CuO [P4_2/mmc]
functional: PBEsol
volume: 10.7 A^3/atom
observed: CuO (C2/c): volume = 10.13 Å³/atom (diffraction)

TlHgAsS3 [Cmce], Cd substituting for Tl, 25% Cd
functional: PBEsol
remark: doubtful
net spin magnetization integrated over the cell: 0.110 μB
largest on-site spin moment: 0.032 μB

scheelite WSrO4 [I4_1/a], Hf replacing W, 25% Hf
functional: LDA
remark: doubtful: the cells may differ in a second way, such as a distortion that only some of them made, so their differences needn't come from the stated change
largest on-site spin moment: 0.512 μB

HPbOI [C2/m]
functional: r2SCAN+rVV10
lattice parameter a: 12.10 Å
lattice parameter b: 4.191 Å
cell length c: 7.838 Å

Co4Hf3Ge2Si2 [C2/m], Sc replacing Hf (6-fold site), 1 in 9
functional: PBEsol
mean density of states in a window of roughly ±0.4 eV centred on E_F: 0.649 states/eV per atom

LiO [P-6m2], (11-20) slab, 7.8 Å film
functional: r2SCAN+D4
E_vac − E_CBM: 2.33 eV

Sn6GaIn8 [R-3]
functional: r²SCAN
remark: doubtful: it relaxed to a cell whose proportions differ from the given one's by over 8%
ΔH_f: 0.11 eV atom⁻¹

ZnHg3Se2Te2 [R3m], (11-20) slab, 6.6 Å film
functional: HSE06
ionization energy: 5.63 eV

Pt3Ni4 [R3m]
functional: LDA
mean density of states in a window of roughly ±0.4 eV centred on E_F: 1.580 states/eV per atom
electron spin polarization in an energy window around E_F: -44.51 %
largest on-site spin moment: 0.716 μB

Zr2NbSe6, As substituting for Se (next to 1 Nb and 2 Zr) in a sheet, 1 in 18
functional: rev-vdW-DF2
work function Φ: 5.26 eV

Cu3YMg3, (0001)-oriented film, about 9 Å thick (on the ordered crystal's own axes), with Cd for the outermost Mg
functional: LDA
computed electronic band gap: 0.00 eV

AgPtZrMg [F-43m], (110) slab, 9.3 Å film
functional: HSE06
work function Φ: 3.90 eV

Ni3IrHf2Si4 [P-4m2], Zr replacing Hf, 1 in 8
functional: PET-OMat-S (machine-learned potential)
energy of substitution: -0.31 eV

AlY3N [Pm-3m]
functional: r²SCAN
mean density of states in a window of roughly ±0.4 eV centred on E_F: 0.381 states/eV per atom

Heusler AlCu2Ti, (110) slab, 6.3 Å film
functional: HISS
computed electronic band gap: 0.00 eV

HgCaI2 [R-3m], (11-20) slab, 11.0 Å film
functional: HSE06
computed direct gap E_g,dir: 3.914 eV

SrSc2Te4 [P21/m], Cl substituting for Te (next to 3 Sc), 1 in 16
functional: SOGGA
remark: doubtful
net spin magnetization integrated over the cell: 0.092 μB
largest on-site spin moment: 0.020 μB

Hg5CdMg2Se2Te6 [P1]
functional: PBEsol
remark: doubtful: it relaxed to a cell whose proportions differ from the given one's by over 8%
ΔH_f: -0.34 eV atom⁻¹

Li2CeN2 [P-3m1], (10-11) surface, 10.7 Å film
functional: LAK
ionization energy: 3.42 eV

CoY3 [Pnma]
functional: PBEsol
mean density of states in a window of roughly ±0.4 eV centred on E_F: 1.124 states/eV per atom

Zn5FeSc6 [C2/m], Lu replacing Sc (next to 1 Fe, 6 Sc and 7 Zn), 1 in 12
functional: r²SCAN
energy of substitution: 0.16 eV

Cd2ZnSSe2 [Cmc21], (110) surface, 6.2 Å film
functional: PBEsol
ionization energy: 5.56 eV

Cr2SbTe6 [P-31m], (11-20) slab, 7.0 Å film
functional: MACE-MPA-0 (machine-learned potential)
remark: not the ground state
γ_surf: 0.37 J/m²

Au5Rh3Ti [Imm2]
functional: PBEsol
ΔH_f: -0.17 eV atom⁻¹

lacunar spinel V4GeSe8 [F-43m]
functional: PBEsol
total magnetic moment per atom: 0.32 Bohr magnetons per atom

Ga3InNAs3 [Pm], neutral Ga vacancy (next to 4 As), 32-atom cell, from the pure elements
functional: PBEsol
defect formation enthalpy ΔH_f: 1.46 eV

Ga2S3 [I4_1md], Zn replacing Ga, 1 in 16
functional: PBEsol
energy of substitution: 1.27 eV

Ba5SbP2 [Fmmm], neutral Sb vacancy, 32-atom cell
functional: vdW-DF-cx
mean density of states in a window of roughly ±0.4 eV centred on E_F: 0.566 states/eV per atom

Pd3V2 [Cmcm]
functional: SevenNet-l3i5 (machine-learned potential)
ΔH_f: -0.21 eV atom⁻¹

MnBSi [P2_1/m], (010) slab, 5.7 Å film
functional: PBEsol+DMFT
computed electronic band gap: 0.00 eV

AlGaPt2Zr2 [P-6m2]
functional: r²SCAN
lattice parameter a: 4.456 Å
cell length c: 6.027 Å

Mn2GaGe [I4mm]
functional: SCAN+rVV10
mean density of states in a window of roughly ±0.2 eV centred on E_F: 0.509 states/eV per atom
avg. Fermi velocity v_F: 5.336 10⁵ m/s
electron spin polarization in an energy window around E_F: -11.28 %
largest on-site spin moment: 3.543 μB